We ran optB86b-vdW on tetragonal AgAlSiO$_4$ [I$\bar{4}$, tetragonal] and found that its calculated minimum direct band gap is 2.610 eV.

When rhombohedral Bi2Se3 [R-3m] (-1.5% uniaxial strain along [0001]) is calculated with HSE06+D3(BJ), the calculated minimum direct band gap is 0.494 eV. Experiment gives unstrained Bi2Se3 (tetradymite, R-3m) a band gap of 0.27 eV (298 K).

When rhombohedral Na$_4$BaAs$_2$ [R$\bar{3}$m, rhombohedral] is calculated with DD-RSH-CAM, the calculated minimum direct band gap is 1.137 eV.

We ran evGW0@r2SCAN on tetragonal BeGaAlTe$_4$ [I$\bar{4}$, tetragonal] and found that its calculated minimum direct band gap is 2.642 eV.

We ran GW (G₀W₀@r2SCAN) on rhombohedral SrSb$_2$SnO$_6$ [R3, rhombohedral] (+1.5% uniaxial strain along [0001]) and found that its calculated minimum direct band gap is 4.752 eV.

When orthorhombic Mg$_4$CdSSe$_4$ [Imm2, orthorhombic] is calculated with PBEsol, the calculated minimum direct band gap is 2.152 eV.

When monoclinic Cs$_2$SrZn$_2$S$_4$ [C2/m, monoclinic] is calculated with r2SCAN, the calculated minimum direct band gap is 2.864 eV.

When monoclinic yttria (+2.25% uniaxial strain along [100]) is calculated with HSE06, the calculated minimum direct band gap is 5.823 eV, the strain-induced change in total energy is 2.934 meV/atom and the applied uniaxial stress (σ > 0 for tension) is 3.070 GPa. As measured, unstrained Y2O3 (bixbyite, Ia-3) has a band gap of 5.5 eV.

We ran GW (G₀W₀@r2SCAN) on hexagonal barium bromide [P$\bar{6}$2m, hexagonal] and found that its calculated minimum direct band gap is 6.080 eV.

When monoclinic ScBiSb$_2$Se$_2$Te$_4$ [Pm, monoclinic] (+0.5% biaxial strain in the (010) plane) is calculated with DD-RSH-CAM, the calculated minimum direct band gap is 1.114 eV.

We ran GW (G₀W₀@r2SCAN) on monoclinic BeCdHgZnS$_4$ [Pm, monoclinic] and found that its calculated minimum direct band gap is 2.499 eV.

When hexagonal Ge2Bi2Te5 [P-3m1] is calculated with HISS+SOC, the calculated minimum direct band gap is 0.199 eV.